DFT results

Boltzmann equation in PET-MAD, on a structure that the potential relaxed and DFT didn't run on delafossite copper indium oxide, temperature: 300, grain: 50 finished: MLIP-BTE ⟨κ_lat⟩ at 300 K = 18.20 W/m·K, highest principal lattice thermal conductivity at 300 K from the Peierls–Boltzmann equation with a machine-learned force field = 25.13 W/m·K, κL along the lowest-κ direction at 300 K (MLIP, BTE) = 14.73 W/m·K, lattice thermal conductivity anisotropy ratio κ_max/κ_min at 300 K (BTE, machine-learned potential) = 1.71, isotopically pure mean κL at 300 K (MLIP, BTE) = 18.58 W/m·K, average phonon broadening relative to mode frequency at 300 K from the BTE with a machine-learning force field = 1.40 %
r²SCAN run on Zr3SnO8 [I-42m], (105) slab finished: surface energy γ = 1.48 J/m²
r2SCAN+U run on CrTiVO6 [Pc] finished: formation energy from the elements = -2.64 eV per atom
Boltzmann equation in PET-MAD, on a structure that the potential relaxed and DFT didn't run on rhombohedral perovskite lanthanum aluminium oxide, temperature: 300, grain: 20 finished: wave-like tunneling fraction of κL at 300 K from the Boltzmann transport equation with a machine learning potential = 6.88 %, Γ_4ph/Γ_total of heat-carrying modes (300 K, BTE, ML potential) = 6.6 %, phonon mean free path at which the normalized cumulative κL reaches 0.5 (BTE with an MLFF, T = 300 K) = 5.1 nm, BTE-calculated a-axis lattice thermal conductivity κL at T = 300 K using a machine learning potential (MLP) = 11.25 W/m·K, lattice thermal conductivity κb at 300 K from BTE calculations with an ML potential = 11.25 W/m·K, c-axis κ_lat at 300 K from Boltzmann transport with a machine-learned force field = 12.95 W/m·K; vs experiment: thermal conductivity 11.5 W/(m K) (295 K, dc heated bar), thermal conductivity 0.32 W/(cm K) (single crystal, substrate at superconducting YBCO bolometer operating temperature)